iron antimonate in Cmmm, temperature: 300
functional: Boltzmann equation in r2SCAN+U
remark: without scattering by spins
mean lattice thermal conductivity in r2SCAN+U at 300 K: 29.2 W/(m K)
lattice thermal conductivity in its worst direction at 300 K by the Boltzmann equation in r2SCAN+U: 18.26 W/(m K)
ratio of the best direction's lattice thermal conductivity to the worst's at 300 K by the Boltzmann equation in r2SCAN+U: 2.29

CuCrO2 in R-3m, temperature: 300
functional: Boltzmann equation in r2SCAN+U
remark: without scattering by spins
mean lattice thermal conductivity in r2SCAN+U at 300 K: 66.0 W/(m K)
lattice thermal conductivity in its worst direction at 300 K by the Boltzmann equation in r2SCAN+U: 62.26 W/(m K)
ratio of the best direction's lattice thermal conductivity to the worst's at 300 K by the Boltzmann equation in r2SCAN+U: 1.18
experiment: thermal conductivity = 5.5 W/(m K) (polycrystal, 300 K)

monoclinic lanthanum dititanate, temperature: 300
functional: Boltzmann equation in r2SCAN+U
mean lattice thermal conductivity in r2SCAN+U at 300 K: 1.95 W/(m K)
lattice thermal conductivity in its worst direction at 300 K by the Boltzmann equation in r2SCAN+U: 1.21 W/(m K)
ratio of the best direction's lattice thermal conductivity to the worst's at 300 K by the Boltzmann equation in r2SCAN+U: 1.99
mean width of the phonons, as a share of their frequency, in r2SCAN+U at 300 K: 3.4 %
share of the lattice thermal conductivity that is tunnelling between modes at 300 K by the Boltzmann equation in r2SCAN+U: 43.24 %

nickel nitrate in Pa-3, temperature: 300
functional: Boltzmann equation in r2SCAN+U
remark: without scattering by spins
mean lattice thermal conductivity in r2SCAN+U at 300 K: 2.03 W/(m K)
lattice thermal conductivity in its worst direction at 300 K by the Boltzmann equation in r2SCAN+U: 2.03 W/(m K)
ratio of the best direction's lattice thermal conductivity to the worst's at 300 K by the Boltzmann equation in r2SCAN+U: 1.00

NiGeO3 in R-3, temperature: 300
functional: Boltzmann equation in r2SCAN+U
remark: without scattering by spins
mean lattice thermal conductivity in r2SCAN+U at 300 K: 18.1 W/(m K)
lattice thermal conductivity in its worst direction at 300 K by the Boltzmann equation in r2SCAN+U: 16.48 W/(m K)
ratio of the best direction's lattice thermal conductivity to the worst's at 300 K by the Boltzmann equation in r2SCAN+U: 1.15

BiLu7Mo4O24 in P2, temperature: 300
functional: Boltzmann equation in r2SCAN+U
mean lattice thermal conductivity in r2SCAN+U at 300 K: 2.21 W/(m K)
lattice thermal conductivity in its worst direction at 300 K by the Boltzmann equation in r2SCAN+U: 1.96 W/(m K)
ratio of the best direction's lattice thermal conductivity to the worst's at 300 K by the Boltzmann equation in r2SCAN+U: 1.28
mean width of the phonons, as a share of their frequency, in r2SCAN+U at 300 K: 3.0 %
share of the lattice thermal conductivity that is tunnelling between modes at 300 K by the Boltzmann equation in r2SCAN+U: 26.17 %

B2O10SiV2 in C2, temperature: 300
functional: Boltzmann equation in r2SCAN+U
mean lattice thermal conductivity in r2SCAN+U at 300 K: 3.10 W/(m K)
lattice thermal conductivity in its worst direction at 300 K by the Boltzmann equation in r2SCAN+U: 2.25 W/(m K)
ratio of the best direction's lattice thermal conductivity to the worst's at 300 K by the Boltzmann equation in r2SCAN+U: 1.66
mean width of the phonons, as a share of their frequency, at 300 K by the Boltzmann equation in r2SCAN+U: 6.30 %
share of the lattice thermal conductivity that is tunnelling between modes at 300 K by the Boltzmann equation in r2SCAN+U: 36.08 %

Ca5Mg4O24V6 in I4122, temperature: 300
functional: Boltzmann equation in r2SCAN+U
mean lattice thermal conductivity in r2SCAN+U at 300 K: 3.12 W/(m K)
lattice thermal conductivity in its worst direction at 300 K by the Boltzmann equation in r2SCAN+U: 2.76 W/(m K)
ratio of the best direction's lattice thermal conductivity to the worst's at 300 K by the Boltzmann equation in r2SCAN+U: 1.20
mean width of the phonons, as a share of their frequency, in r2SCAN+U at 300 K: 1.9 %
share of the lattice thermal conductivity that is tunnelling between modes at 300 K by the Boltzmann equation in r2SCAN+U: 28.77 %

Co2Mn5O8 in P21, temperature: 300
functional: Boltzmann equation in r2SCAN+U
remark: without scattering by spins
mean lattice thermal conductivity in r2SCAN+U at 300 K: 2.50 W/(m K)
lattice thermal conductivity in its worst direction at 300 K by the Boltzmann equation in r2SCAN+U: 1.80 W/(m K)
ratio of the best direction's lattice thermal conductivity to the worst's at 300 K by the Boltzmann equation in r2SCAN+U: 1.68

LaGdTi2O7 in P21, temperature: 300
functional: Boltzmann equation in r2SCAN+U
remark: without scattering by spins
mean lattice thermal conductivity in r2SCAN+U at 300 K: 2.95 W/(m K)
lattice thermal conductivity in its worst direction at 300 K by the Boltzmann equation in r2SCAN+U: 2.08 W/(m K)
ratio of the best direction's lattice thermal conductivity to the worst's at 300 K by the Boltzmann equation in r2SCAN+U: 1.75

iron tetrafluoride in R-3c, temperature: 300
functional: Boltzmann equation in r2SCAN+U
remark: without scattering by spins
mean lattice thermal conductivity in r2SCAN+U at 300 K: 2.23 W/(m K)
lattice thermal conductivity in its worst direction at 300 K by the Boltzmann equation in r2SCAN+U: 1.92 W/(m K)
ratio of the best direction's lattice thermal conductivity to the worst's at 300 K by the Boltzmann equation in r2SCAN+U: 1.48

O5Sm2V in Pnma, temperature: 300
functional: Boltzmann equation in r2SCAN+U
remark: without scattering by spins
mean lattice thermal conductivity in r2SCAN+U at 300 K: 6.99 W/(m K)
lattice thermal conductivity in its worst direction at 300 K by the Boltzmann equation in r2SCAN+U: 5.14 W/(m K)
ratio of the best direction's lattice thermal conductivity to the worst's at 300 K by the Boltzmann equation in r2SCAN+U: 1.95